{"formula": "Na₂La(CO₃)(PO₄)", "sg": "P2₁/m, monoclinic", "xc": "the RPA on the volume (on PBEsol's orbitals)", "V0 (RPA) [Å3/atom]": 14.44}
{"formula": "α-gallium oxyhydroxide", "xc": "the RPA on the volume (on r2SCAN's orbitals)", "V0 (RPA) [Å3/atom]": 8.28, "measured": "volume = 8.19 Å³/atom (diffraction)"}
{"formula": "MgZr(PO₄)₂·4H₂O", "sg": "P1̄, triclinic", "xc": "the RPA on the volume (on r2SCAN's orbitals)", "V0 (RPA) [Å3/atom]": 9.85, "measured": "volume = 9.85 Å³/atom (diffraction)"}
{"formula": "MgHgTe₂", "sg": "I4̄2d, tetragonal", "xc": "the RPA on the volume (on r2SCAN's orbitals)", "V0 (RPA) [Å3/atom]": 33.93}
{"formula": "Th₂Tc₂C₃", "sg": "C2/m, monoclinic", "xc": "the RPA on the volume (on r2SCAN's orbitals)", "V0 (RPA) [Å3/atom]": 15.54}
{"formula": "Zr₂Cu₇", "sg": "C2/m, monoclinic", "xc": "the RPA on the volume (on r2SCAN's orbitals)", "V0 (RPA) [Å3/atom]": 13.92}
{"formula": "LiBaInBi₂", "sg": "I4̄m2, tetragonal", "xc": "the RPA on the volume (on r2SCAN's orbitals)", "V0 (RPA) [Å3/atom]": 30.99}
{"formula": "Ca₂GaSbN₄", "sg": "Pmn2₁, orthorhombic", "xc": "the RPA on the volume (on r2SCAN's orbitals)", "V0 (RPA) [Å3/atom]": 15.36}